PtNi5Si3 (space group Amm2), under biaxial strain of +2.4% in the (001) plane, other dimensions fixed / DFT-PBEsol / mean nearest-neighbour distance: 2.317 angstrom
ScGe2SbSe5 (space group P3m1) / DFT-HSE06 / calculated smallest valence-to-conduction band gap at the same k-point: 0.992 eV
H2SeO4 (space group P212121) / HSE06@PBE / calculated VBM–CBM gap: 5.7 eV
Li2ScYS4 (space group C2/m) / DFT-PBEsol (remark: doubtful) / average electron effective mass: 0.52 m0
HfGe2SiO8 (space group Pm) / MACE-MPA-0 (machine-learned potential) / volume per atom: 10 Å^3/atom
Nb2AlC MAX phase, at a pressure of 12 GPa / PET-MAD-S 1.6 (machine-learned potential) (remark: without LO-TO splitting) / highest Γ-point phonon frequency: 660 cm-1
rock-salt germanium monosulfide (space group Fm-3m), at a pressure of 2 GPa / r2SCAN+SOC / volume per atom: 19 Å^3/atom [experiment: GeS (Pnma) at ambient pressure: volume 20.54 Å³/atom (diffraction)]
Ba2TiSnO6 (space group Pmm2), -0.5% biaxial strain in the (010) plane / PET-OMat-S (machine-learned potential) / total energy per atom referenced to zero strain: 0.512 meV atom⁻¹ / avg. in-plane stress (+ = tension): -1.164 GPa
MgAl3B8 (space group Pmmm), +2.4% equibiaxial strain in (001) / DFT-PBEsol / lattice parameter a: 3.344 angstrom / cell parameter along the b axis: 5.365 angstrom / lattice parameter c: 6.009 angstrom / crystal density: 2.953 g/cm^3 / mean nearest-neighbour distance: 1.965 angstrom / shortest center-to-vertex distance in the B coordination polyhedron: 1.733 angstrom
B3 aluminum phosphide / PBE+D3(BJ) / calculated VBM–CBM gap: 1.6 eV [experiment: band gap 2.4 eV (cubic, 298 K)]
MnSe (space group R-3m), -1% biaxial strain in the (0001) plane / DFT-PBE / lattice parameter a: 3.782 angstrom / lattice parameter c: 9.393 angstrom / crystal density: 5.733 g/cm^3 / mean nearest-neighbour distance: 2.687 angstrom / shortest center-to-vertex distance in the Mn coordination polyhedron: 2.687 angstrom / maximum distance from Mn to its first-shell neighbors: 2.687 angstrom [experiment: unstrained MnSe (cubic, Fm-3m): density 5.45 g/cm³ (298 K)]
MgAu2P (space group Cmcm) / AM05 / density of states N(E) averaged over approximately EF ± 0.4 eV: 0.241 states/eV per atom